Simulation summary

## rhombohedral Ba2OSe in R-3m, #166
HSE06 results
calculated least direct gap: 2.93 eV

## orthorhombic potassium cyanide in Imm2, #44
r²SCAN results
calculated least direct gap: 6.34 eV

## orthorhombic NaHClF in Ima2, #46
HSE06 results
calculated least direct gap: 6.54 eV

## TlVMo3S8 in P-6m2
HSE06 results
calculated least direct gap: 1.81 eV

## monoclinic Cs4GeSi3 in Cc, #9
HSE06 results
calculated least direct gap: 2.04 eV

## trigonal CoLiSe2 in P-3m1, #164
HSE06 results
calculated least direct gap: 1.74 eV

## triclinic KClO4·H2O in P1, #1
r2SCAN+rVV10 results
calculated least direct gap: 6.70 eV

## Li3AgC4 in C2/m
HSE06 results
calculated least direct gap: 3.83 eV

## delta-potassium hexafluoroaluminate
r2SCAN0 results
calculated least direct gap: 10.07 eV
density: 2.79 g/cm³
energy above competing phases: 18 meV/atom

## cubic PbCs in Pm-3m, #221
GGA-PBE results
calculated least direct gap: 0.65 eV

## monoclinic vanadium pentoxide in C2/m, #12
HSE06 results
calculated least direct gap: 3.75 eV
measured: V2O5 (Pmmn): smallest direct gap = 2.3 eV (powder, diffuse reflectance)

## rhombohedral LuDyS3 in R3, #146
r²SCAN results
remark: 4f levels left out
calculated least direct gap: 3.04 eV

## hexagonal beryllium molybdate in P63mc, #186
HSE06 results
calculated least direct gap: 5.47 eV

## tetragonal Pd2K2CsH3 in I4/mmm, #139
HSE06 results
calculated least direct gap: 1.71 eV

## rhombohedral thallium bismuth telluride in R-3m, #166
r2SCAN+rVV10 results
calculated least direct gap: 0.55 eV

## orthorhombic Fe3Rb2S4 in Ibam, #72
r²SCAN results
calculated least direct gap: 0.59 eV

## orthorhombic Pb4NaCs3 in Cmcm, #63
GGA-PBE results
calculated least direct gap: 0.66 eV

## rhombohedral Cd2BiLuO6 in R-3, #148
HSE06 results
calculated least direct gap: 2.60 eV

## TlSe-type TlInS2 in I4/mcm
r2SCANh results
calculated least direct gap: 1.69 eV
density: 6.11 g/cm³
measured: TlInS2 (monoclinic layered, C2/c): smallest direct gap = 2.28 eV (300 K, optical measurements)

## tetragonal zirconium silicate in I41/amd, #141
HSE06 results
calculated least direct gap: 6.77 eV
density: 4.66 g/cm³
energy above competing phases: -20 meV/atom
measured: density = 4.7 g/cm³ (α)

## Cs3Ag3Bi2 in P-3m1
HSE06 results
calculated least direct gap: 1.89 eV

## monoclinic ThLa2GeSe3 in Cc, #9
HSE06 results
calculated least direct gap: 0.72 eV

## trigonal In2CaTe2I2 in P3m1, #156
HSE06 results
calculated least direct gap: 1.82 eV

## rhombohedral Au3Rb3As2 in R-3m, #166
HSE06 results
calculated least direct gap: 1.89 eV

## rhombohedral BeSiF6 in R-3, #148
r2SCAN0 results
calculated least direct gap: 12.87 eV
density: 3.49 g/cm³
energy above competing phases: 95 meV/atom

## rhombohedral ThCs2I3Cl3 in R3m, #160
HSE06 results
calculated least direct gap: 4.46 eV

## monoclinic UCdSr2O6 in P21/c, #14
HSE06 results
calculated least direct gap: 3.79 eV

## triclinic AuGd3O6 in P-1, #2
r²SCAN results
calculated least direct gap: 2.28 eV

## monoclinic NbLa2NaO6 in P21/c, #14
HSE06 results
calculated least direct gap: 5.36 eV
density: 5.87 g/cm³
energy above competing phases: 3 meV/atom

## rutile SnO2 in P42/mnm
r2SCANh results
calculated least direct gap: 2.79 eV
density: 6.98 g/cm³
measured: band gap = 3.5 eV (rutile), density = 7 g/cm³ (288 to 298 K)

## orthorhombic calcium niobium oxynitride in Pmc21, #26
HSE06 results
calculated least direct gap: 2.93 eV
density: 4.82 g/cm³
energy above competing phases: 32 meV/atom

## orthorhombic SnGeF8 in Cmmm, #65
HSE06 results
calculated least direct gap: 5.98 eV